First-principles data

SrSbS₄ [P-1] was studied in TASK, where its theoretical smallest direct gap equals 1.317 eV.
Ag₅SbSe₄ [C2/m] was studied in PET-MAD-S 1.6 (machine-learned potential), where its lowest optical phonon at the zone centre (negative if imaginary) equals -40.57 cm⁻¹.
LaO₂ [C2/m] was studied in PBEsol, where its energy of formation equals -3.02 eV per atom.
Within PBE+U, EuCu₉Sn₄ [I4/mcm] is found to have a theoretical gap between filled and empty bands at the mesh's k-points, which can be wider than the band gap (0 if under 0.1 eV) of 0.00 eV.
Within SevenNet-l3i5 (machine-learned potential), Au₃Ag₄ [Immm] (ε = +2.25% along [100], all other strain components zero) is found to have an energy relative to the unstrained cell of 3.718 meV/atom and a uniaxial stress, positive in tension of 2.786 GPa.
LaMnTiSi₂ [I-4m2] was studied in r²SCAN (remark: doubtful; without LO-TO splitting), where its top optical phonon equals 343 cm⁻¹.
NaCu₃Se₂ [R-3m] was studied in r2SCAN+D4 (remark: doubtful: the gap is so narrow that the bands may be crossed or inverted), where its theoretical smallest direct gap equals 0.196 eV.
Ni₃Cu₃Ga₂ [Pmmm] was studied in PET-OMat-S (machine-learned potential), where its shear modulus (Hill average) equals 63.94 GPa, its Young's modulus (Hill average) equals 168.6 GPa, its Poisson's ratio (Hill average) equals 0.319, its longitudinal speed of sound in a polycrystal equals 5.212 km/s, its transverse speed of sound in a polycrystal equals 2.690 km/s and its elastic Debye temperature equals 392.9 K.
Within vdW-DF-C09, AgIn₃As₂S₂ [P-4m2] is found to have a shear modulus (Hill average) of 17.53 GPa, a Young's modulus (Hill average) of 47.72 GPa, an elastic constant C11 of 90.65 GPa, an elastic constant C12 of 35.19 GPa, an elastic constant C13 of 49.10 GPa and an elastic constant C33 of 67.98 GPa.
Ba₂CoCuN₂ [Pmmm] was studied in LDA, where its net moment equals 0.00 μB per atom.
Ga₂O₆BrCl [R3m] was studied in r2SCAN0+SOC, where its theoretical band gap equals 5.12 eV.
MgScRhPt [F-43m] was studied in PBEsol, where its volume equals 15.7 Å³ per atom.
Within r2SCAN+D3(BJ), TaW2MoSe8 [Imm2] is found to have a lattice constant a of 3.342 Å, a lattice constant b of 25.85 Å, a lattice constant c of 5.791 Å, a density of 8.472 g/cm³ and a mean distance to the nearest neighbour of 2.540 Å.
Within MACE-MPA-0 (machine-learned potential), Pt₂VTeSe₅ [Cm] is found to have a lowest optical phonon at the zone centre (negative if imaginary) of 48.10 cm⁻¹.
Measurements on TaSe2 (P63/mmc) find a volume of 21.67 Å³/atom (diffraction). 3R-tantalum diselenide [R3m] was studied in HSE06+D3(BJ), where its volume equals 20.4 Å³ per atom.
Within HSE06, Hg₂Be₂S₃Te [P4mm] (remark: doubtful: it includes the strain energy of another functional's geometry) is found to have an energy of formation of -0.19 eV per atom.
Y₃Ni₂MnAl₃ [P-62m] ((0001) biaxial strain, ε = -0.75%) was studied in PBEsol+DMFT, where its theoretical band gap equals 0.00 eV.
Ta₅Ru [Cmmm] (shear strain of +1.5% between the [010] and [100] directions) was studied in PBEsol, where its theoretical band gap equals 0.00 eV.
Within PET-OMat-S (machine-learned potential), Ca₂Al₃Ga₅ [Amm2] ((010) biaxial strain, ε = +1%) is found to have a volume of 21.3 Å³ per atom.
Within SevenNet-l3i5 (machine-learned potential), TiCu₂Al [Pm-3m] is found to have an energy of formation of -0.24 eV per atom.
K₂LiBi [Cmcm] was studied in optPBE-vdW, where its transverse speed of sound in a polycrystal equals 1.586 km/s and its elastic Debye temperature equals 156.7 K.
Within r²SCAN, Li2BeSiTe4 [P1] is found to have a hole mass (harmonic mean over directions) of 0.649 m_e.
Within HSE06, Sc₄FeZn [P4/mmm] (cell parameters taken from Ti₄FeZn) is found to have a density of states within about 0.2 eV of the Fermi level of 0.320 states/eV per atom.
Within r²SCAN, ScGaAl2As4 [C2/m] is found to have a density of states within about 0.2 eV of the Fermi level of 0.288 states/eV per atom.